Simulation summary

compound & symmetry & system & theory & remark & maximum local spin moment [μB] & measured \\
\hline
RbVSe2 & Fddd & - & HSE06 & - & 1.867 & - \\
LiCaUF8 & I-4 & - & r²SCAN & - & 1.009 & - \\
CaCrF5 & C2/m & - & WC & - & 2.717 & - \\
Ta2VO6 & P4_2/mnm & - & LDA & not the ground state & 2.316 & - \\
SrRuOsO6 & P312 & - & OFR2 & doubtful: the run may have ended in a false, metastable or unconverged electronic or spin state & 0.000 & - \\
LiNbFeSn & F-43m & (110) surface plane, 4.3 Å thick layer & HSE06 & - & 3.111 & - \\
Hf3MnIr2 & P4/mmm & (110) surface plane, 4.6 Å thick layer & HSE06 & - & 3.974 & - \\
PuOF & P4/nmm & - & r²SCAN & - & 4.404 & - \\
PbFCl-type GdOCl & - & - & PBEsol & - & 6.853 & - \\
NiBi2F8 & - & sheet & PBEsol & - & 1.662 & - \\
CrPS4 & C2/m & - & HSE06 & - & 3.011 & ordered moment = 2.8 μB (for Cr, 3 K, neutron powder diffraction) \\
NaCrSe2 & R3m & (11-20) surface plane, 9.3 Å thick layer & r²SCAN & - & 3.130 & - \\